Simulation summary

PtSeTe [P3m1] was studied in r²SCAN+rVV10, where its frequency of the lowest Γ-point optical mode (negative values denote imaginary frequencies) equals 132.2 1/cm.
GeSi3 [R3m] (-1.2% biaxial strain in the (0001) plane) was studied in MACE-MPA-0 (machine-learned potential) (remark: without LO-TO splitting), where its ω_max(Γ) equals 414 1/cm. Experiment gives Si0.75Ge0.25 (diamond-type random alloy, Fd-3m) a highest zone-centre phonon of 502 cm⁻¹ (film, 300 K, Raman scattering).
Ba1 Ca1 Hf2 O6 [P4/mmm, no. 123] was studied in PBEsol, where its average volume per atom equals 13.9 Å³ per atom.
B20 cobalt monosilicide was studied in PBE, where its average volume per atom equals 10.9 Å³ per atom.
C1 Hf3 N3 Zr1 [Pmm2, no. 25] (-3% biaxial strain in the (001) plane, other dimensions held) was studied in PBE, where its electronic density of states near the Fermi level (within about 0.2 eV) equals 0.264 states/eV per atom, its E(ε) − E(0) equals 45.57 meV/atom and its average in-plane normal stress (+ tensile, − compressive) equals -21.83 GPa.
Within PBE0@PBE, zinc-blende SiGe [F-43m, no. 216] (+1.5% biaxial strain in the (001) plane) is found to have a calculated electronic band gap of 1.42 eV. Experimentally, Si0.5Ge0.5 (alloy, amorphous) has an optical gap of 1.43 eV (film, hydrogenated a-Si,Ge:H, about 50 at.% Ge, magnetron sputtered, Tauc plot).
inverse perovskite Ca3PbO (at 1 GPa) was studied in PET-OMAD-S (machine-learned potential), where its VRH shear modulus G equals 46.91 GPa, its modulus of elasticity (Hill average) equals 112.4 GPa, its second-order elastic constant C11 equals 112.2 GPa, its second-order elastic constant C12 equals 36.98 GPa, its second-order elastic constant C44 equals 54.37 GPa and its Poisson's ratio (Voigt–Reuss–Hill average) equals 0.198.
Within PBEsol, Hf3 S8 Ti1 [I-42m, no. 121] (at 9 GPa) is found to have a lattice parameter along the a axis of 5.956 Å, a lattice parameter c of 12.27 Å, a theoretical density of 6.409 g/cm³, a mean nearest-neighbor separation of 2.391 Å, a shortest Hf nearest-neighbour distance of 2.448 Å and a maximum first-shell bond length around hafnium of 2.585 Å.
Within PBEsol, alpha-WSnO4 (-1% biaxial strain in the (100) plane) is found to have an E(ε) − E(0) of 1.848 meV/atom and an average in-plane normal stress (+ tensile, − compressive) of -1.872 GPa.
titanium monosilicide (TiSi) [Cmmm, no. 65] (+2.25% shear strain between [010] and [001]) was studied in PBEsol, where its mean nearest-neighbor separation equals 2.616 Å, its shortest Ti nearest-neighbour distance equals 2.616 Å and its maximum first-shell bond length around titanium equals 2.833 Å.
Within PBE+U, Eu2 Lu1 Rh3 Si8 [Immm, no. 71] is found to have a formation energy from the elements of -0.52 eV/atom.
Within MACE-MPA-0+D3(BJ) (machine-learned potential), In1 Sb1 Se3 [R3m, no. 160] (+0.75% biaxial strain in the (0001) plane) is found to have an E(ε) − E(0) of 0.819 meV/atom and an average in-plane normal stress (+ tensile, − compressive) of 0.674 GPa.
O12 Rb1 Sb3 Sn2 [R-3, no. 148] was studied in MACE-MPA-0 (machine-learned potential), where its frequency of the lowest Γ-point optical mode (negative values denote imaginary frequencies) equals 23.01 1/cm.
Within PBE+D3(BJ), BiSb3Te6 [R3m] is found to have a lattice parameter along the a axis of 4.301 Å, a lattice parameter c of 59.90 Å, a theoretical density of 6.954 g/cm³ and a mean nearest-neighbor separation of 3.049 Å.
Within MACE-MPA-0+D3(BJ) (machine-learned potential), Hf2 O9 Pb3 Ti1 [Pm, no. 6] (remark: without LO-TO splitting) is found to have an ω_max(Γ) of 759 1/cm.
Within PET-OMat-S (machine-learned potential), TaMoO4 [P-421m] (remark: doubtful: it relaxed to a cell whose proportions differ from the given one's by over 8%) is found to have an average volume per atom of 12.4 Å³ per atom.
Within PBE, an isolated sheet of S1 Se1 V1 (on the lattice of MoSSe) is found to have a maximum spin magnetic moment on a single atom of 0.901 μ_B.
Al1 In1 Sb2 [R3m, no. 160] (on the lattice of GaAlSb2) was studied in PBE, where its second-order elastic constant C33 equals 108.1 GPa, its second-order elastic constant C44 equals 20.78 GPa, its Poisson's ratio (Voigt–Reuss–Hill average) equals 0.337, its polycrystalline longitudinal sound velocity equals 4.268 km/s, its S-wave velocity of the polycrystalline material equals 2.116 km/s and its elastic Debye temperature θ_D equals 227.3 K.
Within HSE06, K2Zn6O7 [P42/mnm] (+0.75% biaxial strain in the (100) plane) is found to have a calculated electronic band gap of 2.50 eV.
Within PBEsol, VNbC2 [P4/mmm] is found to have a formation energy from the elements of -0.54 eV/atom.
Mg4SiGe [P4/mmm] (+1.5% uniaxial strain along [100]) was studied in PBE (remark: without LO-TO splitting), where its ω_max(Γ) equals 326 1/cm.
Ca2 O6 Si1 Ti1 [Fm-3m, no. 225] (+1.2% uniaxial strain along [001]) was studied in PET-OMat-S (machine-learned potential), where its average volume per atom equals 10.5 Å³ per atom. When unstrained Ca2 O6 Si1 Ti1 (Fm-3m) is measured, the volume is 10.17 Å³/atom (diffraction).
antimony (Sb) [P6_3/mmc, no. 194] was studied in PBE+D3 (remark: doubtful), where its electronic density of states near the Fermi level (within about 0.2 eV) equals 0.454 states/eV per atom and its structural energy difference relative to the Pm-3m form equals 117.9 meV/atom.
Al2 Ge1 O7 Si1 [Cm, no. 8] was studied in SevenNet-0 (machine-learned potential), where its formation energy from the elements equals -2.58 eV/atom.
rock-salt titanium nitride [Fm-3m, no. 225] was studied in PBEsol, where its second-order elastic constant C44 equals 171.7 GPa, its Poisson's ratio (Voigt–Reuss–Hill average) equals 0.227, its polycrystalline longitudinal sound velocity equals 10.16 km/s, its S-wave velocity of the polycrystalline material equals 6.039 km/s and its elastic Debye temperature θ_D equals 946.9 K. In the lab, TiN (Fm-3m) shows a C44 of 163 GPa (cubic), a Poisson's ratio of 0.19 (cubic), a longitudinal speed of sound of 9.4 km/s (Brillouin scattering), a transverse speed of sound of 5.72 km/s (Brillouin scattering) and a Debye temperature of 636 K (rock-salt (B1)).
Within Stillinger-Weber (force field), S1 Te3 Zn4 [Pmm2, no. 25] is found to have a bulk modulus K of 73 GPa.
silicon carbide (SiC) [P6_3/mmc, no. 194] (at 4 GPa) was studied in rev-vdW-DF2 (remark: without LO-TO splitting), where its ω_max(Γ) equals 1022 1/cm. Measurements on SiC (3C (zinc blende), F-43m) at ambient pressure find a highest zone-centre phonon of 797.5 cm⁻¹ (292 K, FTIR reflectance).
SnSi5 [P3m1] was studied in GW (G0W0 from PBE) (remark: doubtful: the step to a band edge, which was taken from another method's bands, may not hold here), where its calculated E_g^dir equals 0.900 eV.
cubic PbZrO3 [Pm-3m] was studied in TPSS, where its conduction-band effective mass equals 0.27 m_0.
Within LDA, Al1 Ga1 In2 O6 [R3, no. 146] is found to have a directionally averaged hole effective mass (harmonic mean) of 1.920 m_0.
O8 Pb1 Si2 Sn1 [Pm, no. 6] was studied in vdW-DF-cx, where its conduction-band effective mass equals 0.28 m_0.
W2MoS6 [Cm] (-1.2% biaxial strain in the (001) plane) was studied in GFN1-xTB (tight binding), where its conduction-band effective mass equals 0.83 m_0.